First-principles data

formula & symmetry & system & functional & remark & result & observed \\
\hline
MoN & P6$_3$/mmc & +1.5% uniaxial strain along [0001], other dimensions held & DFT (PBEsol) & - & ab-plane electron-phonon resistivity at room temperature 12.54 micro-ohm cm; phonon-limited electrical resistivity ρ$_c$ at room temperature 47.71 micro-ohm cm; dimensionless electron–phonon coupling λ$_{el}$-ph 0.682; electron mean free path λ (300 K) 4.848 nm & - \\
Pb$_4$HgTeSe$_4$ & I4/m & - & r²SCAN+SOC & doubtful: it includes the strain energy of another functional's geometry & ΔH$_f$ -0.43 eV/atom & - \\
ordered Nb$_3$Al$_{0.5}$Ga$_{0.5}$ & Pm$\bar{3}$ & - & HSE03 & - & cell volume per atom 17.1 Å3/atom & - \\
PdNO$_2$F$_6$ & Cmmm & at 1.5 GPa & r²SCAN+D3(BJ) & - & lattice constant b 6.799 Å; lattice constant c 5.439 Å; crystal density 3.758 g/cm³; mean NN distance 1.645 Å & - \\
Zn5S2SeTe2 & I-4m2 & - & DFT (PBEsol) & - & minimum optical phonon frequency ω$_{min}$ at the Γ point (imaginary modes negative) 43.80 cm⁻¹ & - \\
SnSTe & I2$_1$2$_1$2$_1$ & - & hybrid DFT (HSE06) & - & cell volume per atom 35.9 Å3/atom & - \\
LiMnO$_2$ & P2/c & - & DFT (PBEsol) & - & max. Γ phonon freq. (computed cell) 645.1 cm⁻¹; maximum atom-resolved spin moment 3.105 μB & LiMnO2 (Pmmn): ordered moment 3.69 μB (for Mn, at 11 K, by neutron diffraction, on a powder) \\
SrAg2Y & Fm-3m & - & DFT (PBEsol) & - & DOS within ~0.2 eV of E$_F$ 0.748 states/eV per atom; Fermi velocity averaged over the Fermi surface 5.295 10⁵ m/s; G$_{VRH}$ 21.67 GPa; polycrystalline Young's modulus (Hill) 57.19 GPa; elastic stiffness coefficient c$_{11}$ 77.63 GPa; elastic stiffness coefficient c$_{12}$ 40.32 GPa & - \\